Computed values

[PBEsol] Mg2Cu2SiGeO8 (Imm2, orthorhombic), biaxially strained by +3.6% in the (100) plane, cell otherwise fixed (remark: doubtful): strain energy = 29.80 meV/atom
[revPBE] MgRuP2 (R3m, rhombohedral): average DOS within approximately ±0.2 eV of the Fermi level = 0.873 states/eV per atom, mean carrier speed at the Fermi energy = 3.353 10⁵ m/s
[PBEsol] RhS2 (Pa-3, cubic): ρ_calc = 6.105 g/cc, average nearest-neighbor distance ⟨d_NN⟩ = 2.305 Å, cell length a = 5.664 Å, average nearest-neighbor distance at the 6-coordinate Rh site = 2.365 Å [experimental value: a = 5.607 Å (pyrite)]
[SevenNet-0 (machine-learned potential)] AuCuSn8 (C222): bulk modulus = 48 GPa
[rev-vdW-DF2] 6H-SiC, initial space group P63mc, form 1: cell volume per atom = 10 A^3/atom [experimental value: volume = 10.36 Å³/atom (6-layer polytype, diffraction)]
[PBEsol] HfSi3O8 (C2, monoclinic), at the lattice parameters of GeSi3O8: effective mass of electrons = 0.55 m0
[PBEsol] ZrCr3B2 (P6/mmm, hexagonal): cell volume per atom = 11 A^3/atom
[CHGNet 0.3.0 (machine-learned potential)] cubic CsPbBr3 (Pm-3m), +2% uniaxial strain along [110]: lowest zone-center optical phonon frequency (negative if imaginary) = -27.84 1/cm
[SevenNet-0+D3(BJ) (machine-learned potential)] Sn3CO8 (C2): lowest zone-center optical phonon frequency (negative if imaginary) = 57.68 1/cm
[PBEsol] Sn5Si3 (P-43m, cubic), at the lattice parameters of Sn5Ge3: longitudinal wave velocity of the polycrystalline aggregate = 4.242 km s⁻¹, aggregate shear-wave velocity V_S = 2.542 km s⁻¹, Debye temperature (elastic) = 269.0 K
[rev-vdW-DF2] WTaSeTe3 (P3m1, trigonal): cell volume per atom = 25 A^3/atom
[LDA] FeSi-type RuSi (P213, cubic): cell volume per atom = 13 A^3/atom